Simulation summary

Calculations on K2ThBr6 (P-31m) (+2% uniaxial strain along [11-20], other dimensions held) with rVV10 (remark: without LO-TO splitting) yield a highest zone-center phonon frequency of 169 cm⁻¹.

With PBEsol, we obtain for perovskite magnesium metagermanate (remark: without LO-TO splitting) a highest zone-center phonon frequency of 738 cm⁻¹. Measurements on MgGeO3 (R-3) find a highest zone-centre phonon of 722 cm⁻¹ (powder, Raman and infrared spectroscopy).

Calculations on GeSnSSe (Cm, #8) with LDA (remark: without LO-TO splitting) yield a highest zone-center phonon frequency of 281 cm⁻¹.

Calculations on In3Ga2P4Sb (Cm, #8) (+1.5% shear strain between [100] and [010]) with HSE06 (remark: without LO-TO splitting) yield a highest zone-center phonon frequency of 360 cm⁻¹.

With PBEsol, we obtain for Si2CGe (Fmm2, #42) (-1.6% uniaxial strain along [001]) (remark: without LO-TO splitting) a highest zone-center phonon frequency of 689 cm⁻¹.

Calculations on SrZrSi2O7 (Cmcm, #63) with r2SCAN+D3(BJ) (remark: without LO-TO splitting) yield a highest zone-center phonon frequency of 1217 cm⁻¹.

With MACE-MPA-0 (machine-learned potential), we obtain for TaCu3 (I4/mmm, #139) (on the lattice of TaNi3) (remark: without LO-TO splitting) a highest zone-center phonon frequency of 235 cm⁻¹.

Calculations on CuAl2-type CuIn2 (I4/mcm, #140) with r²SCAN (remark: without LO-TO splitting) yield a highest zone-center phonon frequency of 176 cm⁻¹.

With HSE06, we obtain for BaCaZn2Sn2 (P-3m1, #164) (remark: without LO-TO splitting) a highest zone-center phonon frequency of 185 cm⁻¹.

With GFN1-xTB (tight binding), we obtain for W2MoS6 (Cm, #8) (+2.4% biaxial strain in the (001) plane) (remark: doubtful: it relaxed to a cell whose proportions differ from the given one's by over 8%; without LO-TO splitting) a highest zone-center phonon frequency of 429 cm⁻¹.

Calculations on LuAlCO (R-3m, #166) with PBEsol (remark: without LO-TO splitting) yield a highest zone-center phonon frequency of 751 cm⁻¹.

With PBEsol, we obtain for Cu4Si (I4/m, #87) (remark: without LO-TO splitting) a highest zone-center phonon frequency of 276 cm⁻¹.

With r²SCAN, we obtain for ScMoV4 (F-43m, #216) (remark: without LO-TO splitting) a highest zone-center phonon frequency of 308 cm⁻¹.

Calculations on InGa2BSb4 (Pm, #6) with MACE-MPA-0 (machine-learned potential) (remark: without LO-TO splitting) yield a highest zone-center phonon frequency of 409 cm⁻¹.

With PBEsol, we obtain for Cu4ZrS4 (I-42m) (-0.8% biaxial strain in the (110) plane) (remark: without LO-TO splitting) a highest zone-center phonon frequency of 447 cm⁻¹.

Calculations on MgInGa4Se8 (F-43m) with r²SCAN (remark: without LO-TO splitting) yield a highest zone-center phonon frequency of 278 cm⁻¹.

Calculations on MgSc4C2S (P-6m2, #187) with PET-OMat-S (machine-learned potential) (remark: without LO-TO splitting) yield a highest zone-center phonon frequency of 511 cm⁻¹.

Calculations on AlZn3GaSe6 (R3m, #160) (on the lattice of ScZn3GaSe6) with rVV10 (remark: without LO-TO splitting) yield a highest zone-center phonon frequency of 315 cm⁻¹.

With PET-OMAD-S (machine-learned potential), we obtain for Ba2AgAuO4 (C2/m, #12) (+3.38% shear strain between [100] and [001]) (remark: without LO-TO splitting) a highest zone-center phonon frequency of 551 cm⁻¹.

With HSE06, we obtain for Ge3SeTe2 (P3m1) (+1.2% biaxial strain in the (0001) plane) (remark: without LO-TO splitting) a highest zone-center phonon frequency of 190 cm⁻¹.

Calculations on CaCdZn2S4 (Amm2, #38) with PBEsol (remark: without LO-TO splitting) yield a highest zone-center phonon frequency of 322 cm⁻¹.

Calculations on YGaN2 (R3m, #160) with r²SCAN (remark: without LO-TO splitting) yield a highest zone-center phonon frequency of 704 cm⁻¹.

Calculations on AuTi2As3 (P-4m2) with r²SCAN (remark: without LO-TO splitting) yield a highest zone-center phonon frequency of 250 cm⁻¹.

Calculations on strontium stannate (Cmcm, #63) with r²SCAN (remark: without LO-TO splitting) yield a highest zone-center phonon frequency of 679 cm⁻¹.

With r²SCAN, we obtain for Li2Al (C2/m, #12) (remark: without LO-TO splitting) a highest zone-center phonon frequency of 393 cm⁻¹.

Calculations on Ba3Mg2Cu2Bi4 (P-3m1, #164) with PET-MAD-S 1.6 (machine-learned potential) (remark: without LO-TO splitting) yield a highest zone-center phonon frequency of 248 cm⁻¹.

Calculations on sodium alanate (Cmcm, #63) with PET-MAD-S 1.6+D3(BJ) (machine-learned potential) (remark: without LO-TO splitting) yield a highest zone-center phonon frequency of 1888 cm⁻¹. In the lab, NaAlH4 (I41/a) shows a highest zone-centre phonon of 1762 cm⁻¹ (Raman).

Calculations on Hg3Zn2Se5 (R3m) with Stillinger-Weber (force field) (remark: without LO-TO splitting) yield a highest zone-center phonon frequency of 319 cm⁻¹.

Calculations on TiAgZnGa (P4mm) with PBEsol (remark: without LO-TO splitting) yield a highest zone-center phonon frequency of 232 cm⁻¹.

Calculations on SrAgPtSi2 (I-4m2, #119) with PBEsol (remark: without LO-TO splitting) yield a highest zone-center phonon frequency of 357 cm⁻¹.

Calculations on In2Al3AsBi4 (R3m, #160) (on the lattice of In2Al3AsSb4) with PBEsol (remark: without LO-TO splitting) yield a highest zone-center phonon frequency of 319 cm⁻¹.

Calculations on Ag2CdSiS4 (Pmn21) (+2.4% shear strain between [010] and [100]) with r²SCAN (remark: without LO-TO splitting) yield a highest zone-center phonon frequency of 520 cm⁻¹.